We ran MACE-MPA-0 (machine-learned potential) on BiAg$_{2}$Li$_{4}$Sb (space group P$\bar{4}$m2) and found that its volume per atom is 19.0 A^3/atom.
When r-BN (space group R3m) is calculated with vdW-DF2, the volume per atom is 9.6 A^3/atom. When BN (F-43m) is measured, the volume is 5.91 Å³/atom (diffraction).
When Bi$_{2}$MnTe$_{4}$ (space group R$\bar{3}$m) is calculated with MACE-MPA-0+D3(BJ) (machine-learned potential), the volume per atom is 30.5 A^3/atom. Experiment gives Bi2MnTe4 (R-3m) a volume of 31.69 Å³/atom (diffraction).
When HfZrTi4N6 (space group Pm) is calculated with PBEsol, the volume per atom is 10.1 A^3/atom.
We ran r2SCAN on M'-YTaO4 (space group P2/c) and found that its volume per atom is 12.3 A^3/atom. In the lab, YTaO4 (P2/c) shows a volume of 12.22 Å³/atom (diffraction).
When SnCs$_{2}$ClI$_{5}$ (space group I4mm) is calculated with AM05, the volume per atom is 45.8 A^3/atom.
We ran MACE-MPA-0 (machine-learned potential) on Sn$_{3}$Cd$_{2}$O$_{8}$ (space group C2/m) and found that its volume per atom is 14.2 A^3/atom.
When ordered Hf$_{0.75}$Zr$_{0.25}$O$_{2}$ (space group I$\bar{4}$2m) is calculated with MACE-MPA-0+D3(BJ) (machine-learned potential), the volume per atom is 11.2 A^3/atom.
When matlockite-type bismuth oxide bromide is calculated with vdW-DF-cx, the volume per atom is 20.5 A^3/atom. Experimentally, it has a volume of 20.64 Å³/atom (diffraction).
When zinc-blende BeSe (space group F-43m) is calculated with PBE+D3, the volume per atom is 17.1 A^3/atom.
We ran PBEsol on cupric oxide (CuO) (space group P4$_{2}$/mmc) and found that its volume per atom is 10.8 A^3/atom. When CuO (C2/c) is measured, the volume is 10.11 Å³/atom (diffraction).
We ran PBEsol on In$_{4}$Sb$_{3}$N (space group P$\bar{4}$3m) and found that its volume per atom is 28.8 A^3/atom.
We ran MACE-MPA-0+D3(BJ) (machine-learned potential) on Sc2TaNbN4O2 (space group Amm2) and found that its volume per atom is 16.2 A^3/atom.
When HgZnSeTe (space group P3m1) is calculated with PBEsol, the volume per atom is 28.4 A^3/atom.
We ran PET-OMat-S+D3(BJ) (machine-learned potential) on BaSbCl (space group Cc) and found that its volume per atom is 36.7 A^3/atom.
We ran PBE on NaCuHgI4 (space group P222) and found that its volume per atom is 41.5 A^3/atom.
When In4GaSb5 (space group R3m) is calculated with PBEsol, the volume per atom is 33.4 A^3/atom.
When Sn$_{3}$Zr$_{2}$S$_{5}$Se$_{5}$ (space group P3m1) is calculated with PBE+D3(BJ), the volume per atom is 23.6 A^3/atom.
We ran PBEsol on tetragonal LaC2 (space group I4/mmm) and found that its volume per atom is 16.5 A^3/atom. Experiment gives it a volume of 16.95 Å³/atom (diffraction).
When zinc-blende Si$_{0.5}$Ge$_{0.5}$ is calculated with LDA, the volume per atom is 20.7 A^3/atom.
We ran GFN1-xTB (tight binding) on Al$_{4}$BAs$_{5}$ (space group R3m) and found that its volume per atom is 20.4 A^3/atom.
We ran PBEsol on InSe (space group Pnnm) and found that its volume per atom is 25.5 A^3/atom.
We ran MACE-MPA-0+D3(BJ) (machine-learned potential) on K3SbO4 (space group P2/c) and found that its volume per atom is 16.3 A^3/atom.
When InAuCuLu (space group F$\bar{4}$3m) is calculated with PBE, the volume per atom is 19.4 A^3/atom.